Computed values

PBEsol run on orthorhombic nickel germanide (space group Pnma, #62), +2.4% [100] uniaxial strain finished: calculated band gap = 0.00 eV
HSE06@PBE run on GeSn3O4 (space group Cm), at 2 GPa finished: calculated band gap = 1.95 eV
MACE-MPA-0 (machine-learned potential) run on Hf3Ta2WN6 (space group P-6), +3.6% uniaxial strain along [1-100], other dimensions held finished: energy relative to the unstrained cell = 14.64 meV/atom, uniaxial stress, positive in tension = 10.67 GPa
rigid-ion Morse (force field) run on rutile titania finished: energy relative to the P3121 structure = -72.86 meV/atom
PET-MAD-S 1.6 (machine-learned potential) run on WCrO6 (space group Pmm2, #25) (remark: doubtful: it relaxed to a cell whose proportions differ from the given one's by over 8%) finished: lowest optical phonon at the zone centre (negative if imaginary) = -515.7 cm⁻¹
PBE+U run on BiFe3F12 (space group Im-3m, #229) finished: net moment = 0.31 μB/atom
PBEsol run on ZrVS4 (space group Pc, #7), FM spin arrangement finished: net moment = 0.17 μB/atom
r²SCAN run on As4SeS (space group Pc), at 2 GPa finished: density of states within about 0.4 eV of the Fermi level = 0.298 states/eV per atom
PBE run on Nb3MoSi8 (space group P2/m, #10), fixed W3MoSi8 cell finished: calculated band gap = 0.00 eV
PBEsol run on NbZrCN (space group P4/mmm, #123), -1.5% [100] uniaxial strain finished: calculated band gap = 0.00 eV
r²SCAN run on gallium(III) nitride (space group Fm-3m, #225), fixed AlN cell (remark: without LO-TO splitting) finished: top optical phonon = 444 cm-1; vs lab value: unstrained GaN (F-43m): highest zone-centre phonon = 552 cm⁻¹
PBE run on ordered MnCoSi0.75Sn0.25 (space group Pm, #6) finished: calculated gap between filled and empty bands at the mesh's k-points, which can be wider than the band gap (0 if under 0.1 eV) = 0.00 eV